DFT results

When CdHg3Se2STe [Cm] is calculated with HSE06, the theoretical bandgap energy is 0.26 eV.
When trigonal Ba2CaSe3 [P-3m1] (in the unit cell of Ba2CaTe3) is calculated with HSE06, the theoretical bandgap energy is 3.04 eV.
When orthorhombic Ti2Rh4SiGe [Cmmm] is calculated with WC, the theoretical bandgap energy is 0.00 eV.
When LaY4Ta2O12 [Cm] is calculated with HISS+SOC (remark: doubtful: a missing or small moment may come from starting with too little spin, or none), the theoretical bandgap energy is 0.00 eV.
We ran B1WC on Ca2SiO4 [P21/m] and found that its theoretical bandgap energy is 5.74 eV.
We ran r2SCAN+SOC on orthorhombic MgNiTh2N4 [Pmm2] (applied [001]–[100] shear of +4.5%) and found that its theoretical bandgap energy is 0.00 eV.
We ran SG4 on Ge3Si2C [P3m1] (+1% biaxial strain in the (10-10) plane) and found that its theoretical bandgap energy is 0.00 eV.
We ran r2SCAN+rVV10 on tetragonal TlInSeCl6 [I-4] (-2.4% [001] uniaxial strain) and found that its theoretical bandgap energy is 2.22 eV.
When trigonal RbLaSnBr6 [P312] ((11-20)-plane biaxial strain: +2%) is calculated with HSE06, the theoretical bandgap energy is 4.33 eV.
When Y3AgAl5 [P-62m] is calculated with HSE06, the theoretical bandgap energy is 0.00 eV.
When tetragonal Cu2ZnPbSe4 [I-4] is calculated with LDA, the theoretical bandgap energy is 0.00 eV.
When GaBr2I [P63/mmc] is calculated with DD-RSH-CAM+SOC, the theoretical bandgap energy is 2.36 eV.
When tetragonal Ni2Cu2Al [I4/mmm] is calculated with PBEsol, the theoretical bandgap energy is 0.00 eV.
When rhombohedral Ga5PAs3Sb [R3m] is calculated with HSE06, the theoretical bandgap energy is 0.42 eV.
When monoclinic Mg3CdS3Se [Cm] is calculated with DD-r2SCANH, the theoretical bandgap energy is 4.31 eV.
When hexagonal Ti5In [P-62m] ((0001)-plane biaxial strain: +1%) is calculated with MGGAC, the theoretical bandgap energy is 0.00 eV.
We ran r2SCAN+rVV10 on tetragonal Sr2MnSnO6 [I4/m] and found that its theoretical bandgap energy is 1.33 eV.
When tetragonal HfTiNbIn [P4mm] is calculated with HSE06, the theoretical bandgap energy is 0.00 eV.
We ran HSE06 on triclinic NaSr2InI2Br4 [P1] and found that its theoretical bandgap energy is 4.10 eV.
We ran mBEEF on orthorhombic HfV2Se4 [Imma] and found that its theoretical bandgap energy is 0.51 eV.
When CsCdCl3 (P63/mmc) is measured, the optical gap is 4.75 eV (optical absorption). We ran HSE06 on cubic perovskite CsCdCl3 and found that its theoretical bandgap energy is 2.90 eV.
When ZnAl2TiO6 [R3] is calculated with GW (G0W0 from PBE), the theoretical bandgap energy is 5.46 eV.
When CoMg [Pm-3m] is calculated with HSE06, the theoretical bandgap energy is 0.00 eV.
We ran BLYP on orthorhombic Al3NPAs [Imm2] (under 5 GPa) and found that its theoretical bandgap energy is 0.66 eV.
We ran PBEsol on monoclinic TaPt5 [C2/m] ((001)-plane biaxial strain: -3%) and found that its theoretical bandgap energy is 0.00 eV.
We ran HSE06 on trigonal Sc6O [P-31m] (-3% [0001] uniaxial strain) and found that its theoretical bandgap energy is 0.00 eV.
We ran HSE06+D3(BJ) on K2Ga2S3Te [P3m1] (at 1 GPa) and found that its theoretical bandgap energy is 0.00 eV.
We ran HSE06 on WSnS2Te2 [C2] and found that its theoretical bandgap energy is 1.79 eV.
When monoclinic Zn2ScPd2 [C2/m] (in the unit cell of Mg2ScPd2) is calculated with LDA, the theoretical bandgap energy is 0.00 eV.
We ran r2SCAN+SOC on tetragonal Sr2Li2CoO2S2 [I4/mmm] (+1.5% [001] uniaxial strain) and found that its theoretical bandgap energy is 0.00 eV.
Experiment gives HfSe2 (P-3m1) a band gap of 1.31 eV (20 K, transmittance and thermoreflectance). When CdI2-type HfSe2 is calculated with HSE06+D3(BJ), the theoretical bandgap energy is 0.77 eV.
When rhombohedral Co3NiTe8 [R-3] is calculated with PBEsol, the theoretical bandgap energy is 0.00 eV.